When SnGe4S2Se3 (space group R3m) is calculated with PBE, the bulk modulus is 36 GPa.
We ran LDA on ordered W0.5Mo0.5Te2 (space group P-6m2, no. 187) and found that its bulk modulus is 46 GPa.
We ran PET-MAD-S 1.6 (machine-learned potential) on Pt3PdGe2Si2 (space group Pm) and found that its bulk modulus is 148 GPa.
We ran SevenNet-l3i5 (machine-learned potential) on Rh2Cu3Al3 (space group P-6m2, no. 187) and found that its bulk modulus is 137 GPa.
When ordered In0.25Al0.75 (space group Cmmm, no. 65) is calculated with WC, the bulk modulus is 61 GPa.
We ran r²SCAN on Sr2MgBiO6 (space group Fm-3m, no. 225) and found that its bulk modulus is 119 GPa.
We ran PET-MAD-S 1.6 (machine-learned potential) on Mg3GaAs (space group Pm-3m, no. 221) and found that its bulk modulus is 38 GPa.
We ran MACE-MPA-0+D3(BJ) (machine-learned potential) on Ga6P4SbAs (space group Cm, no. 8) and found that its bulk modulus is 79 GPa.
When S (orthorhombic, Fddd) is measured, the bulk modulus is 7.7 GPa. When elemental sulfur (space group P3121, no. 152) is calculated with PBEsol (remark: doubtful), the bulk modulus is 12 GPa.
When SnGe6SeTe6 (space group Cm) is calculated with PET-OMat-S (machine-learned potential), the bulk modulus is 30 GPa.
We ran PBEsol on MgInGaO4 (space group Imma, no. 74) and found that its bulk modulus is 155 GPa.
Experiment gives CaMg2Bi2 (P-3m1) a bulk modulus of 37 GPa (synchrotron XRD in a diamond anvil cell). When CaMg2Bi2 (space group P-3m1, no. 164) is calculated with r²SCAN, the bulk modulus is 39 GPa.
We ran MACE-MPA-0 (machine-learned potential) on Nb6AlSiC4 (space group P-6m2) and found that its bulk modulus is 220 GPa.
In the lab, PbTiO3 (tetragonal perovskite, P4mm) at ambient pressure shows a bulk modulus of 85.7 GPa (X-ray diffraction). We ran r²SCAN on lead(II) titanate (space group Pm-3m, no. 221) (20 GPa) and found that its bulk modulus is 277 GPa.
When MgMnO2 (space group Cm, no. 8) is calculated with rigid-ion Morse (force field) (remark: doubtful: it relaxed to a cell whose proportions differ from the given one's by over 8%), the bulk modulus is 96 GPa.
We ran PBEsol on Sc2YAlN4 (space group Cm, no. 8) and found that its bulk modulus is 184 GPa.
When ordered Zn0.5Hg0.5Te (space group P3m1, no. 156) is calculated with PET-MAD-S 1.6 (machine-learned potential), the bulk modulus is 42 GPa.
In experiments on GeO2 (P3221), the bulk modulus is 39.1 GPa (α-quartz). We ran PBEsol on alpha-quartz germanium(IV) oxide (space group P3221, no. 154) and found that its bulk modulus is 37 GPa.
We ran PBEsol on ordered YSc0.5Al0.5N2 (space group Cm, no. 8) and found that its bulk modulus is 172 GPa.
We ran PET-OMat-S (machine-learned potential) on TiCrN2 (space group Fd-3m, no. 227) and found that its bulk modulus is 226 GPa.
When Cd2BeS2Se (space group P3m1, no. 156) is calculated with PBE, the bulk modulus is 55 GPa.
When CsTlTiCl6 (space group P3m1) is calculated with PET-MAD-S 1.6 (machine-learned potential), the bulk modulus is 12 GPa.
When Y2GaN3 (space group I4/mmm, no. 139) is calculated with PET-OMat-S (machine-learned potential), the bulk modulus is 143 GPa.
When ordered In0.75Ga0.25P0.5As0.5 (space group R3m, no. 160) is calculated with PET-OMAD-S (machine-learned potential), the bulk modulus is 61 GPa.